Calculated properties

formula; space group; case; method; remark; result; measured
Y3MnAl3SiGe; P-6; ferromagnetic order; DFT (PBEsol); -; "N(E) within ~0.4 eV of EF 0.513 states/eV per atom; spin polarisation in the vicinity of the Fermi level -47.17 %; largest atomic spin magnetic moment 2.047 Bohr magnetons"; -
HfCuGeSi; P4/nmm; -; MACE-MPA-0 (machine-learned potential); -; V/N 15.8 Å³ per atom; -
Ta3BC3; Imm2; -; PET-OMat-S (machine-learned potential); -; lowest zone-center optical phonon frequency (negative if imaginary) 72.77 cm-1; -
Mo2ZnC; R3m; -; PET-OMAD-S (machine-learned potential); -; "C44 103.0 GPa; ν (Hill average) 0.273; longitudinal acoustic velocity (polycrystalline average) 5.833 km/s; S-wave velocity of the polycrystalline material 3.261 km/s; Debye temperature from elastic constants 460.4 K"; -
Sc3Y2Ga2N7; R3m; -; DFT (PBEsol); -; ΔHf -1.41 eV atom⁻¹; -
SmScP2; R-3m; on the lattice of LaScP2; DFT (PBEsol); -; total magnetic moment per atom 1.30 μB/atom; -
Ga2AlP2As; I4/mmm; -; DFT (r2SCAN); without LO-TO splitting; highest optical phonon frequency at Γ 275 cm-1; -
Sr4Al6O12S; I-43m; -; DFT (r2SCAN); -; "ν (Hill average) 0.337; longitudinal acoustic velocity (polycrystalline average) 6.612 km/s; S-wave velocity of the polycrystalline material 3.279 km/s; Debye temperature from elastic constants 423.1 K"; -
TiAlBr6; R-3; -; GAM; -; total magnetic moment per atom 0.12 μB/atom; -
HfPdSi; Pnma; biaxial ε∥ = -1.5%, (001) plane; DFT (r2SCAN); -; V/N 15.7 Å³ per atom; unstrained HfPdSi (Pnma): volume 16.05 Å³/atom (diffraction)
FeCo4AgGa2; P4/mmm; -; SCAN+rVV10; -; "N(E) within ~0.2 eV of EF 0.522 states/eV per atom; spin polarisation in the vicinity of the Fermi level -28.01 %; largest atomic spin magnetic moment 2.858 Bohr magnetons"; -
C10H10Cl2HgN6O2; P-1; P = 3 GPa; HSE06+D3(BJ); -; calculated electronic band gap 3.25 eV; -